Formula, Space group, System, Method, Remark, Result, experimental value
Rb2MnF5, P4/mmm, cell parameters taken from Cs2MnF5, DFT (PBEsol), -, net magnetic moment 0.50 μB/atom, -
scheelite yttrium niobate, -, -, GW (G0W0@r2SCAN), -, calculated smallest direct gap 6.018 eV, YNbO4 (C2/c): band gap 4.1 eV
BaCa3Mg4Sb4H4, I4mm, -, DFT (PBEsol), -, elastic constant C44 29.23 GPa; Poisson's ratio (Hill average) 0.228; longitudinal speed of sound in a polycrystal 4.297 km/s; transverse speed of sound in a polycrystal 2.551 km/s; elastic Debye temperature 302.8 K, -
sodium oxide, Pnma, -, r2SCAN meta-GGA, -, formation energy -1.35 eV/atom, Na2O (Fm-3m): formation enthalpy -414.22 kJ/mol (298.15 K)
tetrataenite (FeNi), -, pressure: 4 GPa, DFT-LDA, -, net magnetic moment 1.54 μB/atom, "Fe0.5Ni0.5 (alloy, Fm-3m) at ambient pressure: saturation moment per atom 1.56 μB (single crystal, 300 K, disordered, volume magnetization)"
FeIr2Co, Pmmn, (001)-plane biaxial strain: +1%, r2SCAN meta-GGA, -, density of states within about 0.2 eV of the Fermi level 1.037 states/eV per atom; spin polarisation near the Fermi level 19.77 %; largest spin moment on one atom 2.921 μB, -
Au4Ag2Sn3, C2/m, -, PET-OMAD-S (machine-learned potential), -, lowest optical phonon at the zone centre (negative if imaginary) 22.74 cm⁻¹, -
YLuCu4O8, I-4, -, r2SCAN meta-GGA, -, formation energy -1.93 eV/atom, -
magnesium telluride, P42/mnm, "ε_[100] = -1%, uniaxial", r2SCAN meta-GGA, -, onset of strong absorption (10 per μm) 3.890 eV; reflectance at 589 nm 16.87 %; refractive index at 589 nm 2.394; extinction coefficient at 589 nm 0.000; refractive index at 193 nm 1.781; extinction coefficient at 193 nm 2.232, -
Ni5In2, Cccm, "+3% biaxial strain parallel to (001), zero out-of-plane strain", r2SCAN meta-GGA, -, mean distance to the nearest neighbour 2.519 Å; shortest distance from In to its first shell of neighbours 2.644 Å; longest distance from In to its first shell of neighbours 2.814 Å, -
Mg6SSeTe4, P3m1, -, r2SCAN meta-GGA, -, density 3.493 g/cm³; mean distance to the nearest neighbour 2.656 Å; lattice constant a 4.424 Å; lattice constant c 21.52 Å; mean distance from the Mg site to its 4 nearest neighbours 2.708 Å, -
ordered MgS0.125Se0.875, P3m1, -, SCAN0, -, calculated smallest direct gap 4.736 eV, -
Mg2CdAs2O8, P-1, -, AM05, doubtful: it includes the strain energy of another functional's geometry, formation energy -1.62 eV/atom, -
COSe, R3m, -, rev-vdW-DF2, doubtful, mean electron effective mass 2.27 m_e, -
L12 VCo3, -, -, DFT-LDA, -, density of states within about 0.2 eV of the Fermi level 0.926 states/eV per atom; mean Fermi velocity 2.715 10⁵ m/s, -
calcium carbide, I4/mmm, (001)-plane biaxial strain: +4.5%, optB88-vdW, -, mean electron effective mass 0.47 m_e, -
WSnS2Se2, P3m1, -, SCAN, doubtful: it includes the strain energy of another functional's geometry, formation energy -0.29 eV/atom, -
HfZr5GaSb2, Amm2, (001)-plane biaxial strain: -2%, HSE06 hybrid DFT, -, "density of states within about 0.2 eV of the Fermi level 0.263 states/eV per atom; energy relative to the unstrained cell 12.52 meV/atom; mean in-plane stress, positive in tension -4.695 GPa", -
W4Ni3, P6/mmm, -, MACE-MPA-0 (machine-learned potential), -, shear modulus (Hill average) 105.8 GPa; Young's modulus (Hill average) 281.7 GPa; elastic constant C11 424.4 GPa; elastic constant C12 196.5 GPa; elastic constant C13 185.5 GPa; elastic constant C33 531.8 GPa, -
Na2In2S3Te, C2, -, DFT (PBEsol), -, density 3.659 g/cm³; mean distance to the nearest neighbour 2.573 Å; lattice constant a 11.96 Å; lattice constant b 6.567 Å; lattice constant c 6.780 Å; β of the conventional cell 121.6 °, -
TiPd2Ag4, C2/m, -0.5% uniaxial strain along [010], EAM (force field), doubtful: it relaxed to a cell whose proportions differ from the given one's by over 8%, volume 16.5 Å³/atom, -
Li2ScRuO6, Fm-3m, -, DFT (PBEsol), -, volume 11.7 Å³/atom, -
orthorhombic CsPbBr3, Pnma, -1% biaxial strain in the (010) plane, r2SCAN meta-GGA, -, volume 38.0 Å³/atom, unstrained CsPbBr3 (Pnma): volume 39.83 Å³/atom (diffraction)
P2-sodium cobalt oxide, P63/mmc, +4.5% shear deformation between [1-100] and [0001], B3PW91, -, calculated band gap 4.04 eV, -
VNi5, Cmmm, "ε_[001] = +3%, uniaxial", DFT (PBEsol), -, volume 10.7 Å³/atom, -
Li2HgSiS2Se2, Fmm2, -, DFT (PBEsol), doubtful, hole mass (harmonic mean over directions) 0.973 m_e, -
EuHgPb, P63mc, -, DFT (PBEsol), -, net magnetic moment 2.34 μB/atom, -
NpNi2Ge2, I4/mmm, -, DFT (PBEsol), -, formation energy -0.32 eV/atom, -
Li5PO, P4/mmm, -, PET-OMat-S (machine-learned potential), doubtful: the cell is unstable against strain in DFT, elastic constant C11 125.7 GPa; elastic constant C12 15.70 GPa; elastic constant C13 27.56 GPa; elastic constant C33 83.52 GPa; elastic constant C44 -20.82 GPa, -
FeNi9Li2, P4/mmm, -, r2SCAN meta-GGA, -, volume 10.7 Å³/atom, -
NbMoWSSe5, Cm, (001)-plane biaxial strain: +1.2%, rev-vdW-DF2, -, "density of states within about 0.2 eV of the Fermi level 0.376 states/eV per atom; energy relative to the unstrained cell 3.478 meV/atom; mean in-plane stress, positive in tension 2.393 GPa", -
Ba2Rh2Zn, Immm, -, DFT (PBEsol), -, density of states within about 0.2 eV of the Fermi level 0.369 states/eV per atom; energy relative to the R-3m structure 4.88 meV/atom, -